{"compound": "Hf2GeN4", "space_group": "Imma, no. 74", "method": "PET-OMat-S+D3(BJ) (machine-learned potential)", "atomic volume [Å^3/atom]": 12}
{"compound": "CoRh2CuAl8", "space_group": "Cmmm, no. 65", "method": "GGA-PBE", "atomic volume [Å^3/atom]": 16}
{"compound": "Sn4Ge3", "space_group": "C2/m", "method": "GGA-PBEsol", "atomic volume [Å^3/atom]": 24}
{"compound": "NiCu5", "space_group": "C2/m", "method": "EAM (force field)", "atomic volume [Å^3/atom]": 12}
{"compound": "KFe2As2", "space_group": "I4/mmm, no. 139", "method": "PET-OMat-S (machine-learned potential)", "atomic volume [Å^3/atom]": 20}
{"compound": "cubic perovskite cesium tin tribromide", "method": "r²SCAN", "atomic volume [Å^3/atom]": 40}
{"compound": "LuInO3", "space_group": "R-3, no. 148", "method": "RPBE", "atomic volume [Å^3/atom]": 14}
{"compound": "zinc-blende gadolinium(II) oxide", "method": "GGA-PBE", "remark": "not the ground state", "atomic volume [Å^3/atom]": 20}
{"compound": "NaLiGa2S4", "space_group": "I-4", "method": "PET-MAD-S 1.6 (machine-learned potential)", "atomic volume [Å^3/atom]": 22}
{"compound": "YSc2In3N6", "space_group": "C2/m, no. 12", "method": "GGA-PBEsol", "atomic volume [Å^3/atom]": 12}
{"compound": "Ru2PAs", "space_group": "Pmc2_1, no. 26", "method": "MACE-MPA-0 (machine-learned potential)", "atomic volume [Å^3/atom]": 15}
{"compound": "InGa3N4", "space_group": "Pm, no. 6", "method": "r²SCAN", "atomic volume [Å^3/atom]": 12}
{"compound": "Mg3CdH5F3", "space_group": "Amm2, no. 38", "method": "GGA-PBEsol", "atomic volume [Å^3/atom]": 11}
{"compound": "Sn3Ge3N8", "space_group": "P-6", "method": "GGA-PBEsol", "atomic volume [Å^3/atom]": 14}
{"compound": "Cd3InGaSnO8", "space_group": "Cm, no. 8", "method": "LDA", "atomic volume [Å^3/atom]": 13}
{"compound": "Bi4Sn3GeO14", "space_group": "R-3m", "method": "SevenNet-l3i5+D3(BJ) (machine-learned potential)", "atomic volume [Å^3/atom]": 13}
{"compound": "SnPtS4", "space_group": "P2/m", "method": "PBE+D3(BJ)", "atomic volume [Å^3/atom]": 20}
{"compound": "nickel orthotitanate", "space_group": "Fd-3m, no. 227", "method": "rigid-ion Morse (force field)", "atomic volume [Å^3/atom]": 11}
{"compound": "SrZn5", "space_group": "P6/mmm", "method": "GGA-PBEsol", "atomic volume [Å^3/atom]": 18, "measured": "SrZn5 (Pnma): volume = 19.59 Å³/atom (diffraction)"}
{"compound": "delta′-niobium mononitride", "method": "AM05", "atomic volume [Å^3/atom]": 11, "measured": "volume = 10.55 Å³/atom (diffraction)"}
{"compound": "Ge6SnSi", "space_group": "Pm, no. 6", "method": "GFN1-xTB (tight binding)", "atomic volume [Å^3/atom]": 25}
{"compound": "Al3GaN4", "space_group": "P-43m, no. 215", "method": "GGA-PBEsol", "atomic volume [Å^3/atom]": 11}
{"compound": "In2AlGaO6", "space_group": "R3, no. 146", "method": "GGA-PBE", "atomic volume [Å^3/atom]": 11}
{"compound": "Cu2ClBr", "space_group": "Pmc2_1, no. 26", "method": "GGA-PBEsol", "atomic volume [Å^3/atom]": 20}
{"compound": "rhombohedral aluminum trifluoride", "method": "PET-MAD-S 1.6 (machine-learned potential)", "atomic volume [Å^3/atom]": 11, "measured": "volume = 10.92 Å³/atom (diffraction)"}
{"compound": "Zr3ScN4", "space_group": "Pm-3m", "method": "GGA-PBE", "atomic volume [Å^3/atom]": 12}
{"compound": "HfZrS4", "space_group": "C2/m, no. 12", "method": "PBE+D3(BJ)", "atomic volume [Å^3/atom]": 22}
{"compound": "Al3As2Sb", "space_group": "Imm2, no. 44", "method": "GGA-PBEsol", "atomic volume [Å^3/atom]": 25}
{"compound": "Cs3SF", "space_group": "Pm-3m, no. 221", "method": "GGA-PBEsol", "atomic volume [Å^3/atom]": 34}
{"compound": "Au2Pb", "space_group": "I4_1/amd, no. 141", "method": "r²SCAN", "atomic volume [Å^3/atom]": 22, "measured": "Au2Pb (Fd-3m): volume = 20.75 Å³/atom (diffraction)"}
{"compound": "Y3AlN4", "space_group": "R-3m, no. 166", "method": "r²SCAN", "atomic volume [Å^3/atom]": 13}
{"compound": "CdZn4Se5", "space_group": "R3m, no. 160", "method": "GGA-PBE", "atomic volume [Å^3/atom]": 25}